Computed values

Compound & Space group & System & Method & Remark & Maximum zone-center phonon frequency (no LO-TO splitting) [cm⁻¹] & observed \\
\hline
NiRhSb & P4/nmm & - & GGA-PBEsol & without LO-TO splitting & 258 & - \\
BaNiO2 & Cmcm, No. 63 & +2.4% shear strain between [001] and [010] & HSE & without LO-TO splitting & 611 & - \\
Ca$_3$OSi & Imma & -1.2% uniaxial strain parallel to [010] & GGA-PBEsol & without LO-TO splitting & 409 & - \\
2H delafossite copper aluminum oxide & - & +1.6% equibiaxial strain in (10$\bar{1}$0), other strain components zero & MACE-MPA-0 (machine-learned potential) & without LO-TO splitting & 712 & unstrained CuAlO2 (rhombohedral delafossite, R-3m): highest zone-centre phonon = 767.2 cm⁻¹ (Raman spectroscopy) \\
Ta$_3$V$_2$W & Cmmm & - & GGA-PBEsol & without LO-TO splitting & 242 & - \\
NiTi$_2$Zr & P4/mmm & - & GGA-PBEsol & without LO-TO splitting & 253 & - \\
BrClI$_2$Rb$_2$ & Cm & shear strain of +2.25% between the [001] and [010] directions & r²SCAN & without LO-TO splitting & 183 & - \\
Al$_3$Au$_2$Cu & P$\bar{3}$m1 & - & HSE & without LO-TO splitting & 272 & - \\
As$_7$BGa$_5$In & R3m & +3% uniaxial deformation along [0001], cell otherwise fixed & r²SCAN & without LO-TO splitting & 595 & - \\
KLuO2 & P63/mmc & +2.25% shear strain between [1-100] and [11-20] & GGA-PBEsol & without LO-TO splitting & 499 & - \\
AgAl$_4$Ca & F$\bar{4}$3m & - & PET-OMAD-S (machine-learned potential) & without LO-TO splitting & 401 & - \\
ordered Cd$_{0.8}$Hg$_{0.2}$Te & R3m & at p = 8 GPa & r²SCAN & without LO-TO splitting & 189 & - \\